Calculated properties

With HSE06, we obtain for BeCdSe2 (No. 115) (under biaxial strain of +1% in the (001) plane, other dimensions fixed) a calculated band-gap energy of 2.45 eV.
Calculations on CaGaIn5 (P4/mmm) with PBEsol yield a calculated band-gap energy of 0.00 eV.
Calculations on InSe (No. 58) with LC-ωPBE yield a calculated band-gap energy of 5.76 eV. As measured, InSe (R3m) has a band gap of 1.35 eV (at an unstated temperature, from exciton peaks in transmission).
Calculations on Hf2TaNbGe2 (No. 71) (+4.5% [001]/[010] shear strain) with HSEsol+SOC yield a calculated band-gap energy of 0.00 eV.
With HSE06, we obtain for BeZnS2 (No. 115) (+3% uniaxial deformation along [001], cell otherwise fixed) a calculated band-gap energy of 4.09 eV.
Calculations on CdGeN2 (No. 122) (biaxially strained by -0.8% in the (001) plane) with HSE06 yield a calculated band-gap energy of 2.09 eV.
Calculations on MgCd3SeTe3 (No. 156) (uniaxial [11-20] strain of +0.75%) with HSEsol yield a calculated band-gap energy of 1.34 eV.
Calculations on In6WO12 (No. 148) with HSEsol yield a calculated band-gap energy of 3.83 eV.
With HSE06, we obtain for Ba3La (No. 65) (with the lattice vectors of Ba3Sr) a calculated band-gap energy of 0.00 eV.
Calculations on In3Ga2AlSb6 (Pmm2) with B3PW91 yield a calculated band-gap energy of 0.90 eV.
Calculations on HfMo2CN2 (No. 107) with HSE12s+SOC yield a calculated band-gap energy of 0.00 eV.
Calculations on Sr2Ag2PAs (No. 187) (P = 2 GPa) with r2SCAN yield a calculated band-gap energy of 0.44 eV.
With GLLB-SC, we obtain for zinc blende MgTe (uniaxial [110] strain of +2%) a calculated band-gap energy of 4.38 eV. Experimentally, unstrained MgTe (zincblende, F-43m) has a band gap of 3.4 eV (direct, low temperature).
With HSE06+D3, we obtain for Ca3At4I2 (P-1) a calculated band-gap energy of 4.27 eV.
Calculations on Na2HfTeO6 (No. 148) with TPSS yield a calculated band-gap energy of 3.35 eV.
With DD-RSH-CAM, we obtain for ordered CdS0.75Se0.25 (No. 38) a calculated band-gap energy of 2.32 eV.
With HSE06, we obtain for zinc blende Si0.5Ge0.5 (No. 216) a calculated band-gap energy of 1.10 eV. Measurements on Si0.5Ge0.5 (alloy, amorphous) find an optical gap of 1.43 eV (film, hydrogenated a-Si,Ge:H, about 50 at.% Ge, magnetron sputtered, Tauc plot).
Calculations on BaPtCd3 (No. 107) (with the lattice vectors of BaPtIn3) with HSE06 yield a calculated band-gap energy of 0.00 eV.
Calculations on LuScS2F2 (No. 74) with PBE0+SOC yield a calculated band-gap energy of 2.50 eV.
Calculations on ordered Cd0.25Zn0.75O (No. 38) with r²SCAN+D3(BJ) yield a calculated band-gap energy of 0.73 eV. Experiment gives Cd0.25Zn0.75O (alloy, P63mc) a band gap of 2.46 eV (film, near-band-edge luminescence).
With HSE06, we obtain for TaMoAu2 (No. 47) a calculated band-gap energy of 0.00 eV.
Calculations on Ta2WRu3 (No. 38) with r2SCAN yield a calculated band-gap energy of 0.00 eV.
Calculations on BS (No. 42) (with the lattice vectors of BSe) with HSE06+D3 yield a calculated band-gap energy of 2.56 eV. Experimentally, unstrained BS (rhombohedral layered r-BS, R-3m) has a band gap of 3.1 eV (powder, 300 K, UV-visible absorption spectroscopy).
Calculations on YCuOSe (No. 129) with HSE06 yield a calculated band-gap energy of 2.43 eV. Measurements on it find an optical gap of 2.58 eV (polycrystal, bulk sample).
With GW (G0W0@r²SCAN), we obtain for CsLaIn2Br6 (No. 146) a calculated band-gap energy of 5.33 eV.
Calculations on ordered SnS0.8Se0.2 (No. 139) with r2SCAN (remark: doubtful: the gap is so narrow that the bands may be crossed or inverted) yield a calculated band-gap energy of 0.02 eV. As measured, SnS0.8Se0.2 (alloy, orthorhombic, Pnma) has a smallest direct gap of 1.2 eV (film, UV-Vis transmission).
With HSE06, we obtain for AgCu2SbS4 (No. 121) a calculated band-gap energy of 0.57 eV.
With HISS, we obtain for MgCd2Hg2Se5 (I-4m2) (-3.6% uniaxial strain along [110], other dimensions held) a calculated band-gap energy of 1.31 eV.
Calculations on RbBaAs (No. 194) (with the lattice vectors of KBaAs) with GW (G0W0@HSE06) yield a calculated band-gap energy of 1.47 eV.
Calculations on SrBi2HfO6 (No. 146) (P = 4 GPa) with r²SCANh yield a calculated band-gap energy of 4.10 eV.
Calculations on Zn2Ni3In (No. 166) with HSE06 yield a calculated band-gap energy of 0.00 eV.
Calculations on RhPdCuAl (F-43m) (at 12 GPa) with SOGGA yield a calculated band-gap energy of 0.00 eV.